{"formula": "hexagonal-diamond Ge", "sg": "P63/mmc", "case": "Ni substituting for Ge, 1 in 48", "xc": "DFT (LDA)", "maximum atom-resolved spin moment [μ_B]": 0.012}
{"formula": "rhombohedral Ba2BiO6Ta", "sg": "R-3", "case": "tin substitutional on tantalum, 1 of 4 replaced", "xc": "SCAN+rVV10", "maximum atom-resolved spin moment [μ_B]": 0.065}
{"formula": "Na2MnTeO6", "sg": "R3", "xc": "DFT-r2SCAN", "maximum atom-resolved spin moment [μ_B]": 2.641}
{"formula": "1T-S2Sn", "case": "rhenium substitutional on tin, 1 of 9 replaced", "xc": "r2SCAN+rVV10", "remark": "doubtful", "maximum atom-resolved spin moment [μ_B]": 1.833}
{"formula": "rhombohedral Cu3Ni2Ru2 (11-20) surface", "sg": "R3m", "case": "film thickness 3.9 Å", "xc": "DFT-HSE06", "remark": "doubtful", "maximum atom-resolved spin moment [μ_B]": 1.461}
{"formula": "trigonal Mo2S3Se5V2", "sg": "P3m1", "xc": "HSE06+D3(BJ)", "maximum atom-resolved spin moment [μ_B]": 1.239}
{"formula": "monoclinic CrCs4SSe3", "sg": "Cm", "xc": "DFT-PBEsol", "maximum atom-resolved spin moment [μ_B]": 1.948, "mixing enthalpy with respect to I-42m Cs4CrSe4 and I-42m Cs4CrS4 [meV/atom]": 0.026}
{"formula": "tetragonal PSU", "sg": "P4/nmm", "xc": "DFT-HSE06", "maximum atom-resolved spin moment [μ_B]": 1.829, "measured": "ordered moment = 1.6 μB (ZrSiS type, for U)"}
{"formula": "γ′-Co4N", "xc": "DFT-HSE06", "remark": "doubtful: the cells may be in different spin or electronic states, so their differences needn't come from the stated change", "maximum atom-resolved spin moment [μ_B]": 1.889, "measured": "Co4N (Pm-3m): ordered moment = 1.48 μB (film, for Co, 300 K, XMCD)"}
{"formula": "triclinic Cs3CuF6", "sg": "P-1", "xc": "PBEsol+U+D3(BJ)", "maximum atom-resolved spin moment [μ_B]": 1.105}
{"formula": "La4CoNi3O10", "sg": "P-1", "xc": "DFT-HSE06", "maximum atom-resolved spin moment [μ_B]": 1.709}
{"formula": "rutile SnO2", "sg": "P42/mnm", "case": "As substituting for O, 1 in 16", "xc": "PBEsol+D3", "maximum atom-resolved spin moment [μ_B]": 0.288}